formula & symmetry & system & experiment & theory & remark & result \\
\hline
La$_{2}$RuIr$_{3}$ & #194 & - & - & r²SCAN-L & - & DOS within ~0.4 eV of E$_{F}$ 0.783 states/eV per atom \\
TaNi & P4/nmm & - & - & PBEsol & - & V/N 14 Å3/atom \\
Co$_{2}$HfSi$_{2}$ & #139 & calcium dopant on a hafnium site, 1-in-5 replacement & - & HSE06 & - & energy of substitution 1.2 eV \\
Hf$_{2}$VC$_{3}$ & #164 & boron dopant on a carbon site (next to 3 Hf and 3 V), 1-in-12 replacement & - & r2SCAN & - & lattice parameter along the a axis 3.183 Å; unit-cell parameter c 7.747 Å; doped-site bond distance d$_{avg}$, averaged over the 6 nearest neighbours 2.262 Å; volume change per atom 0.774 % \\
SrSiO$_{3}$ & #166 & - & SrSiO3 (C2/c): formation enthalpy -390.6 kcal/mol & PBEsol & - & formation energy -2.9 eV/atom \\
Sn$_{3}$Ge$_{2}$Si$_{7}$ & #8 & aluminum dopant on a tin site (next to 3 Si and 1 Sn), doped with 16.7% aluminum & - & HSE06 & - & DOS within ~0.4 eV of E$_{F}$ 0.083 states/eV per atom \\
Na3CrO4 & - & (100) film, about 10 Å thick (on the ordered crystal's own axes), with S for the outermost O & - & HSE06 & - & highest spin moment of any atom 0.893 Bohr magnetons \\
Y$_{2}$AuZn & #225 & neutral gold on the zinc site, 32-atom simulation cell & - & r2SCAN & - & DOS within ~0.4 eV of E$_{F}$ 0.611 states/eV per atom \\
(1 0 0)-oriented Zr$_{6}$AuAg surface & #139 & 11.2-Å-thick slab & - & HSE06 & doubtful: it includes the strain energy of another functional's geometry & γ$_{surf}$ 1.7 J/m² \\
(1 0 0)-oriented Rh2O3(II)-type Ga$_{2}$O$_{3}$ surface & - & 3.7-Å-thick slab & Ga2O3 (C2/m): electron affinity 4 eV (single crystal, (100) face, photoemission spectroscopy) & HISS & - & electron affinity (EA) 3.8 eV \\
(1 1 0)-oriented Sc$_{3}$TiIr$_{4}$ surface & #123 & 8.7-Å-thick slab & - & HSE06 & - & DOS within ~0.2 eV of E$_{F}$ 0.469 states/eV per atom \\
CuAlTiS4 & Imma & - & - & r2SCAN & - & DOS within ~0.4 eV of E$_{F}$ 0.153 states/eV per atom \\
(11$\bar{2}$0)-oriented NaSe surface & #194 & 7.0-Å-thick slab & - & r2SCAN & - & electron affinity (EA) 3.4 eV \\
Ta$_{3}$WAl$_{12}$ & #71 & - & - & r2SCAN & - & V/N 15 Å3/atom \\
(1 0 0)-oriented HfWO$_{4}$ surface & #129 & 7.1-Å-thick slab & - & r2SCAN & - & ⟨d$_{NN}$⟩ 2.007 Å; film thickness measured between the outermost atomic centers 5.971 Å \\
ThIrAl & #189 & - & - & HSE06 & - & DOS within ~0.2 eV of E$_{F}$ 0.423 states/eV per atom \\
ScTiIrCo & #216 & neutral vacancy on the iridium sublattice, pure-element reservoirs, 32-atom supercell & - & LDA & doubtful & formation enthalpy 2.1 eV \\
In7P6As & C2 & neutral H interstitial, 28-atom cell & - & PBEsol+D3 & - & theoretical widest DOS gap near the Fermi level E$_{F}$ 0.511 eV; theoretical electronic gap between occupied and empty levels 0.000 eV \\
Mg$_{2}$AgAlTe$_{4}$ & #121 & titanium dopant on an aluminum site, 1-in-5 replacement & - & r2SCAN & - & lattice parameter along the a axis 6.428 Å; unit-cell parameter c 12.56 Å; doped-site bond distance d$_{avg}$, averaged over the 4 nearest neighbours 2.699 Å; volume change per atom 0.561 % \\
Bi4Sb2SeTe8 & - & sheet & - & LDA & - & ionization potential (IP) 5.4 eV \\
CoNi & #187 & - & CoNi (Fm-3m): ordered moment 1.8 μB (for Co, neutron diffraction) & PBEsol & - & DOS within ~0.4 eV of E$_{F}$ 1.131 states/eV per atom; spin polarisation near the Fermi level -68.68 %; highest spin moment of any atom 1.633 Bohr magnetons; orbital part of the moment on the most strongly magnetic element 0.063 Bohr magnetons \\
Pb$_{8}$Sn$_{2}$S$_{8}$TeSe & #38 & - & - & HSE06 & - & theoretical band-gap energy 1.0 eV \\
NbPt$_{2}$ & #71 & gold dopant on a platinum site, 1-in-18 replacement & - & r2SCAN & - & lattice parameter along the a axis 2.811 Å; lattice constant b 3.981 Å; unit-cell parameter c 8.517 Å; doped-site bond distance d$_{avg}$, averaged over the 12 nearest neighbours 2.843 Å; volume change per atom 0.440 % \\
ZrSSe & #31 & two-dimensional crystal, 1L & - & TASK & - & electron affinity (EA) 4.8 eV \\